Calculated properties

| Formula | Symmetry | System | Functional | Remark | Result | lab value |
|---|---|---|---|---|---|---|
| Ge2Si2C | Cm | - | vdW-DF3-opt1 | doubtful: it includes the strain energy of another functional's geometry | E_f 0.27 eV per atom | - |
| HfTaV2Ge2 (hafnium tantalum vanadium germanide) | Cmcm | - | BEEF-vdW | doubtful: it includes the strain energy of another functional's geometry | E_f -0.46 eV per atom | - |
| Pb3SeSn2Te4(100) surface | I4/mmm | 8.9 Å slab | DFT (LDA) | - | ionization energy 4.63 eV | - |
| Hg2Zn2S3Te | Pm | Sb substituting for Te (next to 3 Hg and 1 Zn), 1 in 4 | PBEsol+D3(BJ) | doubtful | cell spin magnetic moment 0.133 μB; largest atomic spin magnetic moment 0.021 μB | - |
| FNdS | P4/nmm | - | DFT (r2SCAN) | doubtful: the cell isn't fully relaxed | mean atomic volume 17.9 Å³/atom | volume = 17.88 Å³/atom (diffraction) |
| Hf4NiAl | P4/mcc | - | hybrid DFT (HSE06) | doubtful: it includes the strain energy of another functional's geometry | E_f -0.26 eV per atom | - |
| CoNi4Si10 (cobalt nickel silicide) | C2/m | point defect Vac_Ni[0] (site 2 of 2), 45-atom supercell | DFT-PBEsol | - | DOS near E_F (about ±0.4 eV) 0.264 states/eV per atom | - |
| wurtzite-derived Mg2N3P | - | point defect Cd_P, dopant: Cd, 25% | hybrid DFT (HSE06) | - | calculated maximum gap around the Fermi energy 2.597 eV; calculated HOMO-LUMO gap 0.000 eV; cell spin magnetic moment 3 μB; largest atomic spin magnetic moment 0.620 μB | undoped Mg2N3P (Cmc21): band gap = 5.0 eV (powder, diffuse reflectance) |
| NiPd5Si3 (nickel palladium silicide) | Amm2 | - | DFT (r2SCAN) | - | compression modulus 190 GPa | - |
| RbAuC2 (rubidium gold carbide) | P4/mmm | (110) slab, 15.8 Å slab | mBEEF | - | calculated energy gap 2.32 eV | - |
| MgHg2Te3 | Cmc21 | (100) surface, 13.7 Å film | hybrid DFT (HSE06) | - | electron affinity (EA) 4.00 eV | - |
| MgPd3Au3 | P63/m | Ag substituting for Pd, 1 in 12 | r2SCAN+SOC | doubtful: it includes the strain energy of another functional's geometry | energy of substitution 0.30 eV | - |
| BeCd2ZnS4 (beryllium cadmium zinc sulfide) | R3m | (11-20) slab, 5.8 Å slab | vdW-DF2 | - | ionization energy 6.37 eV | - |
| Y3Ni2Si2 (yttrium nickel silicide) | Immm | (100) slab, 6.0 Å slab | DFT (r2SCAN) | - | work function φ 3.47 eV | - |
| SrZn2In intermetallic | R3m | point defect B_i[0], 32-atom supercell, elemental reference states | BEEF-vdW | doubtful: it includes the strain energy of another functional's geometry | energy of formation 1.61 eV | - |
| SrCa2LaIr | P2/m | Pt substituting for Ir, 1 in 6 | hybrid DFT (HSE06) | doubtful: it includes the strain energy of another functional's geometry | energy of substitution -1.20 eV | - |
| ZnAs2 | P21/c | (001) surface, 7.8 Å film | optB88-vdW | doubtful: it includes the strain energy of another functional's geometry | E_surf 0.69 J/m² | - |
| ordered Rb0.5Li0.5Br(001) surface | Immm | 7.7 Å slab | PBEsol+D3(BJ) | - | ionization energy 6.14 eV | - |
| ordered In0.875Ga0.125P0.75As0.25 | Pm | point defect Vac_As[0] (next to 2 Ga and 2 In), 32-atom supercell, elemental reference states | DFT-PBEsol | - | energy of formation 2.50 eV | - |
| TiCo2P2 (titanium cobalt phosphide) | P-3m1 | (11-20) slab, 7.2 Å slab | BEEF-vdW | - | work function φ 4.80 eV | - |
| beta-Y2Si2O7 | C2/m | Pb substituting for Si, 1 in 6 | DD-r2SCANH | - | calculated maximum gap around the Fermi energy 6.567 eV; calculated HOMO-LUMO gap 6.567 eV | - |
| La5CoSn intermetallic | P4/mmm | point defect Rh_Co, substitution level 1/4 | DFT-PBEsol | - | energy of substitution -1.23 eV | - |
| RbNa2Cu3P2 (rubidium sodium copper phosphide) | R-3m | point defect Vac_P[0], 32-atom supercell, elemental reference states | DFT-PBEsol | - | energy of formation 2.94 eV | - |
| InAl2P3 (indium aluminum phosphide) | P3m1 | point defect Ge_Al (site 4 of 4), substitution level 1/16 | r2SCANh | doubtful | calculated maximum gap around the Fermi energy 0.422 eV; cell spin magnetic moment 0.500 μB; largest atomic spin magnetic moment 0.080 μB | - |
| Rh3Ga | Pm-3m | - | hybrid DFT (HSE06) | doubtful: it includes the strain energy of another functional's geometry | E_f -0.40 eV per atom | - |
| La2Pt2Sn intermetallic | P2/m | - | TM | - | DOS near E_F (about ±0.4 eV) 0.604 states/eV per atom | - |
| ordered Sn0.0625Ge0.875Si0.0625 | R3m | point defect Vac_Ge[0] (site 9 of 14), 48-atom supercell | rev-vdW-DF2 | doubtful | cell spin magnetic moment 0.001 μB | - |
| CoNiSn4 intermetallic | R-3m | - | PET-OMat-S (machine-learned potential) | - | lowest zone-center optical phonon frequency (negative if imaginary) 70.98 cm^-1 | - |
| FeHfO9RuSr3 | P3m1 | - | DFT-PBEsol | - | total magnetic moment per atom 0.27 μB per atom | - |
| Co5Si | P4/mmm | (101) surface, 7.4 Å film | DFT-PBEsol | - | E_surf 2.65 J/m² | - |
| Si3As4 | P-43m | neutral As vacancy, 28-atom cell | DFT (r2SCAN) | - | average outward displacement of the defect's nearest neighbors -0.535 Å; displacement d_max of the most displaced host atom 1.601 Å | - |
| I6Na2SbTl | R3 | - | r2SCAN+rVV10 | - | calculated maximum gap around the Fermi energy 2.118 eV; calculated HOMO-LUMO gap 2.118 eV | - |